monoclinic Hf3Nb3CrN7 (Cm, #8), +1.5% (010) biaxial strain / PBE / density of electronic states g(E) within roughly 0.4 eV on either side of the Fermi level: 0.343 states/eV per atom
TiCoSi (Pnma) / WC / density of electronic states g(E) within roughly 0.4 eV on either side of the Fermi level: 0.769 states/eV per atom
rhombohedral Pd4Ni3 (R-3m, #166), FM / PW91 / density of electronic states g(E) within roughly 0.4 eV on either side of the Fermi level: 1.413 states/eV per atom / spin polarization near the Fermi level: -57.90 % / maximum site-projected spin moment: 0.897 Bohr magnetons
trigonal Nb4S3Se3Te2 (P3m1, #156) / PBE+D3(BJ) (remark: doubtful) / density of electronic states g(E) within roughly 0.4 eV on either side of the Fermi level: 0.775 states/eV per atom
Fe7Co4Ni3 (Pm) / PBEsol / density of electronic states g(E) within roughly 0.4 eV on either side of the Fermi level: 1.127 states/eV per atom / spin polarization near the Fermi level: -27.85 % / maximum site-projected spin moment: 2.529 Bohr magnetons
orthorhombic TiHf2NbO8 (Pmmm, #47), +2.4% (100) biaxial strain / PBEsol (remark: doubtful) / density of electronic states g(E) within roughly 0.4 eV on either side of the Fermi level: 0.266 states/eV per atom / spin polarization near the Fermi level: 19.85 % / ΔE vs. the undeformed cell: 14.62 meV atom⁻¹
trigonal ordered W0.5Mo0.5N (P3m1, #156), +2.4% biaxial strain in (0001), no Poisson relaxation / PBE / density of electronic states g(E) within roughly 0.4 eV on either side of the Fermi level: 0.751 states/eV per atom / ΔE vs. the undeformed cell: 21.50 meV atom⁻¹ / mean in-plane stress (negative in compression): 11.29 GPa
hexagonal InB5N6 (P-6m2, #187) / LDA (remark: doubtful) / density of electronic states g(E) within roughly 0.4 eV on either side of the Fermi level: 0.072 states/eV per atom
tetragonal HfNb2N3 (P4/mmm, #123), under 1.5 GPa / r²SCAN / density of electronic states g(E) within roughly 0.4 eV on either side of the Fermi level: 0.432 states/eV per atom
covellite copper(II) sulfide (P6_3/mmc, #194), +3.6% [0001] uniaxial strain / PBE / density of electronic states g(E) within roughly 0.4 eV on either side of the Fermi level: 0.316 states/eV per atom / ΔE vs. the undeformed cell: 9.307 meV atom⁻¹ / axial stress under uniaxial loading (tensile positive): 4.761 GPa
La3Ti2FeO9 (P4/mmm), at 16 GPa / LDA / density of electronic states g(E) within roughly 0.4 eV on either side of the Fermi level: 0.358 states/eV per atom
monoclinic Ni5Ge3 (C2/c, #15), +2% [001] uniaxial strain / TPSS / density of electronic states g(E) within roughly 0.4 eV on either side of the Fermi level: 0.536 states/eV per atom / ΔE vs. the undeformed cell: 2.521 meV atom⁻¹ / axial stress under uniaxial loading (tensile positive): 3.309 GPa
spinel MnV2O4 / PBE (remark: not the ground state) / density of electronic states g(E) within roughly 0.4 eV on either side of the Fermi level: 0.735 states/eV per atom / spin polarization near the Fermi level: 85.72 % / maximum site-projected spin moment: 4.386 Bohr magnetons; vs experiment: ordered moment 4.2 μB (for Mn, roughly, at 5 K, by neutron diffraction, on a powder)
orthorhombic InB5P6 (Amm2, #38) / PBE+D3(BJ) / density of electronic states g(E) within roughly 0.4 eV on either side of the Fermi level: 0.099 states/eV per atom
monoclinic B4N3Sb (C2/m, #12) / rVV10 (remark: doubtful) / density of electronic states g(E) within roughly 0.4 eV on either side of the Fermi level: 0.113 states/eV per atom
trigonal Zr2CN (P-3m1, #164) / PBEsol / density of electronic states g(E) within roughly 0.4 eV on either side of the Fermi level: 0.235 states/eV per atom